Computed values

| Compound | Space group | Case | Functional | Remark | Result | experiment |
|---|---|---|---|---|---|---|
| TiTaMo | P3m1 | - | RPA on RPBE's orbitals, for r²SCAN's lowest face | - | surface formation energy calculated within the random-phase approximation (RPA) 2.64 J m-2 | - |
| NaLiSn2N2 | Pm | - | r²SCAN+rVV10 | - | net magnetization 0.00 μB/atom | - |
| Mg<sub>8</sub>Zn<sub>3</sub>GaSe<sub>12</sub> | Cm | - | HSEsol | - | heat of formation -1.16 eV/atom | - |
| LaAcCu<sub>4</sub> | C2/m | (001) slab | DFT-r2SCAN | - | surface energy σ 0.90 J m-2 | - |
| CsCuNpS<sub>3</sub> | Cmcm | - | DFT-r2SCAN | the magnetic order is undecided | net magnetization 0.50 μB/atom | - |
| NaH (sodium hydride) | Pm-3m | - | DFT-HSE06 | - | computed E<sub>g</sub> 1.89 eV | - |
| CsSc3Ru2Sn | I4/mmm | - | DFT-r2SCAN | - | ρ<sub>calc</sub> 5.56 g/cc; energy above the convex hull of competing phases 69 meV per atom; atomisation energy per atom 4.58 eV/atom; density of states at the Fermi level 0.58 per eV per atom | - |
| Sr3Hf4Zn10 | P-6m2 | - | r²SCAN+rVV10 | the magnetic order is undecided | net magnetization 0.04 μB/atom | - |
| YCuTh2O5Se | P4/nmm | - | DFT-r2SCAN | - | heat of formation -3.39 eV/atom | - |
| CoPd<sub>2</sub> | P6<sub>3</sub>/mmc | - | DFT-r2SCAN | - | heat of formation 0.02 eV/atom | - |
| AcTaO<sub>4</sub> | P2<sub>1</sub>/c | - | DFT-HSE06 | - | computed direct band gap 5.83 eV | - |
| LaNi<sub>4</sub>Ga | Cmmm | - | DFT-r2SCAN | - | net magnetization 0.00 μB/atom | - |
| AlTi<sub>3</sub>O<sub>8</sub> | P-1 | non-spin-polarized | r²SCAN+U | - | mean atomic volume 11.4 Å³/atom | - |
| LiZn<sub>6</sub>Mo<sub>16</sub>TcO<sub>56</sub> | P1 | - | DFT-HSE06 | - | computed E<sub>g</sub> 2.50 eV | - |
| orthorhombic MgCu2SiTe4 | Pmn21 | H_i center | the study of a defect (r²SCAN+rVV10, against HSE06's band edges) | - | ΔH<sub>f</sub> of the defect at E<sub>F</sub> = E<sub>VBM</sub> + E<sub>g</sub>/2 in its most favorable growth limit 1.40 eV | - |
| ErCuW<sub>2</sub>O<sub>8</sub> | P2/c | - | DFT-r2SCAN | - | flatness of the equilibrium crystal shape 1.15; percentage of total facet area from the dominant form in the equilibrium morphology 32 %; weighted surface energy γ̄ (Wulff shape) 0.64 J m-2 | - |
| SrCuSi | Immm | (011) slab | DFT-r2SCAN | - | r²SCAN adsorption energy of H -0.81 eV; r²SCAN adsorption energy of N -0.20 eV; E<sub>ads</sub>(H) − E<sub>ads</sub>(N) (r2SCAN) -0.61 eV | - |
| KAg2SbS4 | I-42m | - | DFT-r2SCAN | - | computed E<sub>g</sub> 0.74 eV | - |
| Ni<sub>5</sub>Si | Cmmm | (131) slab | DFT-r2SCAN | - | surface energy σ 2.05 J m-2 | - |
| K<sub>2</sub>BiNbO<sub>6</sub> | R-3 | - | DFT-r2SCAN | - | ρ<sub>calc</sub> 4.90 g/cc; energy above the convex hull of competing phases 27 meV per atom; atomisation energy per atom 4.75 eV/atom | - |
| LaMg<sub>8</sub> | I4/mmm | (101) slab | DFT-r2SCAN | - | surface energy σ 0.87 J m-2 | - |
| ScAlF<sub>6</sub> | R-3 | - | DD-r²SCANH | - | computed E<sub>g</sub> 13.88 eV | - |
| SrY<sub>2</sub>O<sub>4</sub> (strontium yttrate) | Pnma | - | DFT-HSE06 | - | computed direct band gap 5.31 eV; computed band gap including spin-orbit coupling 5.31 eV | band gap = 6.1 eV (vacuum-ultraviolet reflectance) |
| Pd<sub>3</sub>Au<sub>3</sub>Zn<sub>2</sub>Ga<sub>2</sub>Al<sub>2</sub> | P-3m1 | (0001) slab | DFT-r2SCAN | - | E<sub>vac</sub> − E<sub>F</sub> 4.54 eV | - |
| Ca2YMg2Ge2O8(AsO4) | I41/acd | - | DFT-r2SCAN | - | incompressibility 135 GPa | - |
| Mn<sub>12</sub>Ge<sub>11</sub>SiO<sub>36</sub> | P1 | - | DFT-HSE06 | - | heat of formation -1.90 eV/atom | - |
| Ca3MoO6 | P21/c | - | r²SCAN+rVV10 | - | ρ<sub>calc</sub> 4.10 g/cc; energy above the convex hull of competing phases 3 meV per atom; atomisation energy per atom 5.96 eV/atom | - |
| TiRhSi | Pnma | (012) slab | DFT-r2SCAN | - | E<sub>vac</sub> − E<sub>F</sub> 4.16 eV | - |
| Ba<sub>2</sub>La<sub>5</sub>As<sub>4</sub>S<sub>3</sub> | I4/mmm | - | DFT-r2SCAN | - | mean atomic volume 30.0 Å³/atom | - |
| Li<sub>3</sub>Sb(OH)<sub>6</sub>Cl<sub>2</sub> | P6<sub>3</sub>mc | - | r²SCAN+rVV10 | - | mean atomic volume 10.2 Å³/atom | - |
| RbGa<sub>2</sub>TiSbO<sub>8</sub> | P4<sub>2</sub>/m | - | DFT-r2SCAN | - | net magnetization 0.00 μB/atom | - |
| Cs2Ac2Ta3NbO14 | P4mm | - | DFT-HSE06 | - | computed E<sub>g</sub> 3.15 eV | - |